DFT results

| formula | symmetry | case | experiment | functional | remark | calculated Eg [eV] |
|---|---|---|---|---|---|---|
| S1 Se4 Zn5 | R3m, rhombohedral | -2.4% equibiaxial strain in (11-20) | ZnS0.2Se0.8 (P63mc): band gap = 2.84 eV (nanostructure, UV-vis absorption edge) | GW (G0W0 from PBEsol) | - | 2.46 |
| Al2 Ge1 Ni2 | P-3m1, trigonal | - | - | r2SCAN | - | 0.00 |
| Al1 Li1 Se2 | I-42d, tetragonal | - | Al1 Li1 Se2 (Pna21): band gap = 3.6 eV (powder, optical band gap) | HSE06 | - | 3.97 |
| CdSiAsN | I212121 | - | - | HSE06 | - | 0.00 |
| K2 S4 Sn1 Sr1 | I-42m, tetragonal | -4.5% equibiaxial strain in (001) | - | r2SCAN | - | 2.82 |
| Al1 B2 N3 | Imm2, orthorhombic | - | - | HSEsol | - | 4.31 |
| La1 Ni2 Sc1 Sn2 | P-3m1, trigonal | strained +2.25% in shear between [11-20] and [0001] | - | HSE06 | - | 0.00 |
| Al1 Te1 | R3m, rhombohedral | - | - | r2SCAN+rVV10 | - | 1.12 |
| BaIrNiCu | R3m | +1.6% biaxial strain in the (0001) plane, other dimensions held | - | HSE06 | - | 0.00 |
| Bi4 Cl3 I1 S4 | P3m1, trigonal | - | - | HSE06+D3(BJ) | - | 2.27 |
| Ag2 Ba1 Sn1 Zn1 | Imm2, orthorhombic | - | - | HSEsol | - | 0.00 |
| Cd6 Hg1 Se3 Te4 | R3m, rhombohedral | - | - | HSEsol | - | 0.70 |
| As1 C2 Si1 Ta4 | P-6m2, hexagonal | - | - | HSE06 | - | 0.00 |
| LaCoO3 | R-3c | - | band gap = 0.8 eV (perovskite, approximate value) | PBEsol+DMFT | doubtful: the run may have ended in a false, metastable or unconverged electronic or spin state | 0.25 |
| Ag1 Ga1 W1 | P4/nmm, tetragonal | - | - | AM05 | - | 0.00 |
| Cd6 S3 Se2 Te1 | C2/m, monoclinic | - | - | HSE06 | - | 0.00 |
| MgOF | C2/m | - | - | vdW-DF-cx | - | 3.52 |
| Sc2Hf3N4 | P-3m1 | - | - | optB88-vdW | - | 0.00 |
| La1 P1 Zn5 | P4/mmm, tetragonal | - | - | HSE06 | - | 0.00 |
| Au1 Te2 Y1 | R-3m, rhombohedral | - | - | HSE06 | - | 1.67 |
| MgCdZn2O4 | P-42m | - | - | HSE06 | - | 2.42 |
| P1 Se4 Y1 | P-1, triclinic | under 1.5 GPa | - | r2SCAN+D3(BJ) | - | 1.32 |
| Cr3 Mo1 Ti2 | R-3m, rhombohedral | - | - | HSEsol | - | 0.00 |
| Fe1 Ir1 P2 Sr1 | I-4m2, tetragonal | - | - | HSE06 | - | 0.00 |